According to rVV10, CH3Cl (P21/c, monoclinic) (at 2 gigapascals) has a cell volume per atom of 10.3 Å^3/atom.
At the PBEsol level, C2 Nb2 Zr1 (Immm, orthorhombic) shows a N(E) within ~0.2 eV of EF of 0.316 states/eV per atom, a Voigt–Reuss–Hill shear modulus of 135.9 GPa, a Hill Young's modulus EH of 335.2 GPa, an isotropic Poisson ratio (VRH) of 0.233, a polycrystalline longitudinal sound velocity of 7.350 km/s and an aggregate shear-wave velocity VS of 4.335 km/s.
At the mBEEF level, Mo1 Si4 Zr5 (P4/m, tetragonal) shows an optical reflectivity at a wavelength of 589 nm of 51.64 %, an optical constant n at 589 nm of 3.365, an imaginary refractive index (589 nm) of 2.963, an optical constant n at 193 nm of 2.152 and an imaginary refractive index (193 nm) of 2.429.
According to r2SCAN+SOC, Sb2 Sr1 V1 (R-3m, rhombohedral) has a magnetization M of 0.37 μ_B/atom.
At the PBEsol level, Bi1 Ga1 O6 Se1 (P312, trigonal) shows a total (electronic + ionic) dielectric constant of 26.2.
At the HSE06 level, InNbP2O8 (C2/m) (at 3 GPa) shows a calculated minimum direct band gap of 2.528 eV and a 50th-percentile optical transition energy of 8.281 eV.
At the PBEsol level, Al3 Co3 Nb1 Ti1 (Pmm2, orthorhombic) shows a magnetization M of 0.05 μ_B/atom.
According to r2SCAN+SOC, molybdenum iron boride (P4/mbm, tetragonal) (biaxially strained by +2.4% in the (110) plane) has a N(E) within ~0.2 eV of EF of 0.493 states/eV per atom, a maximum atom-resolved spin moment of 2.334 μB and a largest absolute orbital contribution to an atom's magnetic moment of 0.059 μB.
According to MACE-MPA-0 (machine-learned potential), C4 Ge3 Si5 Sn2 (R3m, rhombohedral) (at 1 gigapascals) has a cell volume per atom of 15.7 Å^3/atom.
According to MVS, Cs2 S4 Sr1 Zn2 (C2/m, monoclinic) has an electron effective mass m* of 0.49 m0.
At the rSCAN level, cobalt metal (Fm-3m, cubic) shows a N(E) within ~0.2 eV of EF of 0.670 states/eV per atom, a Fermi velocity averaged over the Fermi surface of 5.266 10⁵ m/s, a spin polarisation of the electronic states near the Fermi level of -62.33 % and a maximum atom-resolved spin moment of 1.867 μB. As measured, Co (cubic close-packed (fcc), nanocrystalline, Fm-3m) has an ordered moment of 1.8 μB (film, 21.6 nm, for Co, 300 K, SQUID magnetometry).
At the PBEsol level, Ba2 Cd4 In1 Si3 (P-4m2, tetragonal) (remark: without LO-TO splitting) shows a top zone-centre optical mode of 301 cm-1.
According to r2SCAN+D3(BJ), H1 I2 Lu1 (P63/mmc, hexagonal) has a formation enthalpy of -1.48 eV/atom.
According to PBEsol, Ag2 Al1 Ga1 S4 (I-42m, tetragonal) has a harmonic average of the effective mass of holes over crystal directions of 0.406 m0, a Voigt–Reuss–Hill shear modulus of 22.00 GPa, a Hill Young's modulus EH of 60.04 GPa, an elastic tensor component C11 of 86.66 GPa and an elastic tensor component C12 of 64.87 GPa.
At the PBEsol level, Mo1 Sb3 W1 (Cm, monoclinic) (at 1 gigapascals) shows a calculated band gap of 0.00 eV.
At the HSE06 level, Au1 Ni1 Zn10 (Imm2, orthorhombic) shows a N(E) within ~0.4 eV of EF of 0.201 states/eV per atom.
According to r2SCAN+D3(BJ), C6 F4 S4 (P21/c, monoclinic) has a lowest optical phonon frequency at Γ (imaginary shown as negative) of 36.36 cm-1.
At the PBEsol+DMFT level, Ge4 Ir1 Ni1 Zr2 (Pm, monoclinic) (ε_[001] = -1.5%, uniaxial) shows a calculated band gap of 0.00 eV.
According to GW (G0W0 from HSE06), La2 Nb1 O8 Ta1 (C2, monoclinic) (biaxially strained by -0.8% in the (100) plane) has a calculated minimum direct band gap of 6.148 eV.
At the r2SCANh level, In1 Mg2 Na1 Se4 (I-42m, tetragonal) shows a calculated band gap of 3.16 eV.
According to WC, Co1 Cr1 Li2 O4 (C2/m, monoclinic) (ε_[001] = +1%, uniaxial) has a calculated band gap of 0.72 eV.
At the r2SCAN level, Pb1 Ru2 Y3 (P4/mmm, tetragonal) (remark: without LO-TO splitting) shows a top zone-centre optical mode of 209 cm-1.
According to PET-MAD-S 1.6 (machine-learned potential), Cd1 Pb2 S2 Se1 (C2/m, monoclinic) has a formation enthalpy of -0.69 eV/atom.
At the r2SCAN level, aluminium tetraoxycarbide (Cmc21, orthorhombic) (ε_[001] = +0.5%, uniaxial) shows a length of lattice vector a of 5.729 Å, a b-axis length of 8.517 Å, a lattice parameter c of 9.136 Å, a ρ_calc of 2.741 g/cc, a mean nearest-neighbor separation of 1.799 Å and a min. C–1NN distance of 1.898 Å. Experimentally, Al4CO4 (Cmc21) has a = 5.76, b = 8.537, c = 9.121 Å (diffraction, on the paper's own axes).
According to HISS, Ni1 V1 (P4/mmm, tetragonal) (remark: without LO-TO splitting) has a top zone-centre optical mode of 309 cm-1.
According to MACE-MPA-0 (machine-learned potential), Hf1 N7 Nb5 V1 (I4mm, tetragonal) has a formation enthalpy of -1.09 eV/atom.
According to HSE06+D3, carbon dioxide (Pbcn, orthorhombic) has an electron effective mass m* of 0.71 m0.
According to PET-OMAD-S (machine-learned potential), Cd2Pb8Se3STe6 (Pm) has a lowest optical phonon frequency at Γ (imaginary shown as negative) of 12.44 cm-1.
At the LDA level, CsCl-type ruthenium monoaluminide (biaxially strained by +1.6% in the (110) plane) shows a cell volume per atom of 13.2 Å^3/atom. In experiments on unstrained RuAl (Pm-3m), the volume is 13.39 Å³/atom (diffraction).
At the r2SCAN level, Rh4CuAl3 (R-3m) (+1% uniaxial strain along [1-100], other dimensions held) shows a mean nearest-neighbor separation of 2.550 Å, a min. Al–1NN distance of 2.533 Å and a distance from Al to its farthest first-shell neighbor of 3.015 Å.
At the LDA level, Ag2 As1 In1 Te4 (I-4, tetragonal) shows a calculated minimum direct band gap of 0.885 eV.
At the r2SCAN level, C1 Fe2 Ga1 (P-6m2, hexagonal) (biaxially strained by -3% in the (10-10) plane) shows a N(E) within ~0.4 eV of EF of 0.475 states/eV per atom, a maximum atom-resolved spin moment of 1.559 μB, an energy relative to the unstrained structure of 22.54 meV atom⁻¹ and a direction-averaged in-plane stress σip (positive for tension) of -11.78 GPa.